Computed values

## 4H-SiC (P63mc), +1.5% biaxial strain in the (0001) plane
PBE+D3 results
m_e*: 0.34 mₑ
experimental value: unstrained SiC (4H, P63mc): electron mass = 0.36 m_e (conductivity)

## AlNO₄ (P3₂21, no. 154)
PBE+D3(BJ) results
calculated bandgap: 5.27 eV

## BaCaTi₂O₆ (P4/mmm, no. 123), uniaxial strain ∥ [110]: +0.5%
r²SCAN results
average Poisson strain: -0.116 %

## TiSiO₄ (Cmmm, no. 65), (010) biaxial strain, ε = -0.8%
GGA-PBE results
remark: without LO-TO splitting
highest Γ-point phonon frequency: 840 cm-1

## PtS₂ (P3̄m1, no. 164)
GFN1-xTB (tight binding) results
volume per atom: 16.2 Å³ per atom
experimental value: volume = 18.26 Å³/atom (diffraction)

## MoReS4, sheet, -1.5% biaxial strain in its plane
r2SCAN+SOC results
density of states within about 0.2 eV of the Fermi energy: 0.416 states/eV per atom

## SnZn₂SeTe₂ (P3m1, no. 156)
rev-vdW-DF2 results
formation enthalpy: -0.29 eV atom⁻¹

## BaSrTi₂O₆ (R3m, no. 160)
r2SCANh results
calculated smallest direct gap: 3.349 eV
experimental value: BaSrTi2O6 (alloy, Pm-3m): smallest direct gap = 3.96 eV (film, optical transmittance)

## AlB₃N₄ (Imm2, no. 44)
PBE+D4 results
m_e*: 0.65 mₑ

## Ag2CdSn (P3m1), +3% biaxial strain in the (10-10) plane, other dimensions held
MACE-MPA-0 (machine-learned potential) results
total energy per atom referenced to zero strain: 10.73 meV per atom
average in-plane normal stress (+ tensile, − compressive): 2.434 GPa

## MgCdZnTe3 (P3m1), +1% biaxial strain in the (0001) plane
GGA-PBEsol results
remark: doubtful
average high-frequency dielectric constant: 8.021
long-wavelength index of refraction (isotropic average): 2.832

## Pb₃Ta₂O₈ (C2, no. 5)
mBJ results
hole eff. mass (directional harmonic avg.): 1.570 mₑ

## ordered Hf₀.₅Zr₀.₅Se₂ (P4̄m2, no. 115)
DFT-LDA results
remark: doubtful: the gap is so narrow that the bands may be crossed or inverted
calculated bandgap: 0.10 eV

## C15 ZrV₂ (Fd3̄m, no. 227)
LDA+SOC results
density of states within about 0.2 eV of the Fermi energy: 2.006 states/eV per atom

## ordered AlP₀.₂As₀.₈ (I4̄, no. 82), (001) biaxial strain, ε = -3%
GGA-PBE results
remark: without LO-TO splitting
highest Γ-point phonon frequency: 418 cm-1

## Bi₄PO₄I (C2/m, no. 12)
GGA-PBEsol results
lattice parameter along the a axis: 12.70 Å
unit-cell edge length b: 3.860 Å
lattice parameter c: 8.145 Å
mass density: 9.118 g/cm3
average nearest-neighbour interatomic distance: 2.420 Å
conventional unit cell angle β: 105.3 degrees

## cubic SrTiO₃, (001) biaxial strain, ε = +1.6%
SevenNet-l3i5 (machine-learned potential) results
total energy per atom referenced to zero strain: 6.300 meV per atom
average in-plane normal stress (+ tensile, − compressive): 5.013 GPa

## NbNBr (P3m1, no. 156)
PBE+D3(BJ) results
volume per atom: 17.4 Å³ per atom

## In (Fm3̄m, no. 225)
GGA-PBE results
remark: doubtful: the k-mesh, or the interpolation on it, may be too coarse
density of states within about 0.2 eV of the Fermi energy: 0.441 states/eV per atom
mean Fermi speed: 14.40 10⁵ m/s

## Mg₂CuZnS₄ (P4mm, no. 99)
GGA-PBEsol results
volume per atom: 16.1 Å³ per atom

## rutile SnO2 (P42/mnm)
GW (G0W0 from PBE) results
calculated smallest direct gap: 2.519 eV
experimental value: band gap = 3.47 eV (298 K)

## ZnS (P63mc), +1% biaxial strain in the (0001) plane
GGA-PBEsol results
lattice parameter along the a axis: 3.826 Å
lattice parameter c: 61.49 Å
mass density: 4.151 g/cm3
average nearest-neighbour interatomic distance: 2.324 Å
d_min(S–first shell): 2.323 Å
longest S–X distance (X = first-shell neighbor): 2.335 Å
experimental value: unstrained ZnS (phase not stated): density = 4.08 g/cm³ (CVD)

## AuCuSn₈ (C222, no. 21), (100) biaxial strain, ε = -2.4%
GGA-PBE results
volume per atom: 24.7 Å³ per atom

## W₂TiMoSe₈ (Pmm2, no. 25), (010) biaxial strain, ε = +1%
PBE+D3(BJ) results
density of states within about 0.4 eV of the Fermi energy: 0.316 states/eV per atom
total energy per atom referenced to zero strain: 2.443 meV per atom
average in-plane normal stress (+ tensile, − compressive): 2.030 GPa

## RuCo2Si6 (P-3m1), at 5 GPa
rev-vdW-DF2 results
calculated bandgap: 0.00 eV

## WMn₂Al (Fm3̄m, no. 225)
GGA-PBE results
magnetic moment: 0.25 μB/atom

## wurtzite GaAs (P6₃mc, no. 186)
rev-vdW-DF2 results
remark: doubtful: the gap is so narrow that the bands may be inverted
hole eff. mass (directional harmonic avg.): 0.050 mₑ
experimental value: GaAs (F-43m): hole mass = 0.5 m_e (averaged)

## VTaO₄ (Cmc2₁, no. 36)
GGA-PBEsol results
mass density: 7.177 g/cm3
average nearest-neighbour interatomic distance: 1.937 Å
lattice parameter along the a axis: 3.518 Å
unit-cell edge length b: 15.97 Å
lattice parameter c: 4.876 Å
mean V-site bond distance (CN = 7): 2.122 Å

## Sc4InGaN6 (Pm)
DFT-LDA results
calculated smallest direct gap: 0.998 eV

## MoSeTe (P6₃mc, no. 186)
HSE results
calculated bandgap: 1.11 eV

## alpha-Sn (Fd-3m)
PET-OMAD-S (machine-learned potential) results
G_H: 18.46 GPa
aggregate Young's modulus Y (VRH): 48.27 GPa
c11: 57.79 GPa
c12: 33.83 GPa
c44: 24.67 GPa
ν_H: 0.308
experimental value: C11 = 69 GPa (inelastic neutron scattering), C12 = 29.3 GPa (semiconducting form), C44 = 32 GPa (inelastic neutron scattering data); Sn (I41/amd): shear modulus = 19 GPa (single crystal); Sn (beta (white tin), I41/amd): Poisson's ratio = 0.33; Sn (β (tetragonal), I41/amd): Young's modulus = 44 GPa

## LaFeLu₂O₆ (Amm2, no. 38)
PW91 results
remark: doubtful: it includes the strain energy of another functional's geometry
formation enthalpy: -2.96 eV atom⁻¹